crystal & space group & case & experiment & theory & remark & result \\
\hline
Cu2CdSiTe2S2 & Fmm2 & - & - & r2SCAN & - & gravimetric heat capacity at constant volume (298 K) 0.314 J/g·K \\
Cs2PbCl6 & Fm-3m & electrons & - & HSE06 with spin–orbit coupling & - & maximum PF/τ at 300 K 2.7 ×10¹⁰ W/(m K² s); maximum PF/τ at 600 K 7.3 ×10¹⁰ W/(m K² s); maximum PF/τ at 900 K 12 ×10¹⁰ W/(m K² s) \\
C$_{12}$H$_{10}$Cl$_2$HgN$_2$O$_4$ & P$\bar{1}$ & conduction electrons & - & r2SCAN with spin–orbit coupling & The electrons are so heavy that they may hop rather than move in bands, which the calculation assumes & S (300 K, doping 1e+18 cm⁻³) -655 uV/K; S (300 K, doping 1e+19 cm⁻³) -457 uV/K; S (300 K, doping 1e+20 cm⁻³) -259 uV/K; S (300 K, doping 1e+21 cm⁻³) -81 uV/K \\
low-temperature 2H-barium manganese trioxide & - & - & - & r2SCAN+U and HSE06 & signs depend on the cell's orientation & piezoelectric coefficient d$_{15}$ -2.0 pC/N; piezoelectric coefficient d$_{31}$ -1.5 pC/N; piezoelectric coefficient d$_{33}$ -7.4 pC/N \\
Zn$_3$WN$_4$ & I$\bar{4}$2m & - & - & r2SCAN & - & energy above the convex hull 11 meV per atom; cohesive energy (E$_{coh}$) 4.35 eV per atom; D$_{calc}$ 7.46 g/cm3; formation energy with SOC -0.403 eV per atom \\
LaPdTl & P-62m & - & - & r2SCAN & - & rms atomic displacement of lanthanum per Cartesian direction at 0 K 0.039 Å; rms atomic displacement of palladium per Cartesian direction at 0 K 0.044 Å; rms atomic displacement of thallium per Cartesian direction at 0 K 0.036 Å \\
LiZrNiGa & F-43m & at 600 K & - & r2SCAN & - & size of cubic forces relative to harmonic forces in per cent for classical thermal motion 17; four-phonon percentage of the total scattering rate of heat-carrying phonons 29; percentage contribution of tunneling to thermal conductivity 2 \\
Ba2Ca2Sb2O & I4/mmm & at 300 K & - & r2SCAN+rVV10 & - & single-grain lattice thermal conductivity κ$_l$ (a axis, 100 nm grain) 2.9 W m⁻¹ K⁻¹; phonon thermal conductivity in the b direction inside one 100 nm grain 2.9 W m⁻¹ K⁻¹; grain-interior phonon thermal conductivity parallel to c at 100 nm grain size 0.89 W m⁻¹ K⁻¹ \\
vacancy-ordered double perovskite cesium hexaiodoplatinate(IV) & - & - & highest zone-centre phonon 180 cm⁻¹ (powder, far-infrared ATR-FTIR) & r2SCAN+rVV10 & without LO-TO splitting & highest optical phonon frequency at Γ 177 1/cm \\
La2OSeF2 & P63/m & - & - & HSE06 & - & ion-clamped dielectric constant 4.21; n 2.05; n$_{max}$ − n$_{min}$ 0.158; sub-bandgap reflectance 0.119; α$_{el}$ 14.1 Å³ per formula unit \\
CaAl2P2 & P63/mmc & at 300 K & - & r2SCAN & - & single-grain lattice thermal conductivity κ$_l$ (a axis, 100 nm grain) 12 W m⁻¹ K⁻¹; phonon thermal conductivity in the b direction inside one 100 nm grain 12 W m⁻¹ K⁻¹; grain-interior phonon thermal conductivity parallel to c at 100 nm grain size 7.3 W m⁻¹ K⁻¹ \\
RbCd4As3 & R-3m & holes & - & r2SCAN with spin–orbit coupling & The undoped crystal's own electrons and holes change the coefficient by 10 μV/K or more up to 10¹⁹ per cm³ at 300 K, up to 10²⁰ at 600 K and up to 10²⁰ at 900 K, and the second set's often at heavier doping and lower temperature too. Those values, of which some even have their sign reversed, hang on the gap, and on giving electrons and holes the same relaxation time. r2SCAN usually makes a gap too narrow & S (600 K, doping 1e+18 cm⁻³) -78 uV/K; S (600 K, doping 1e+19 cm⁻³) -56 uV/K; S (600 K, doping 1e+20 cm⁻³) 112 uV/K; S (600 K, doping 1e+21 cm⁻³) 62 uV/K \\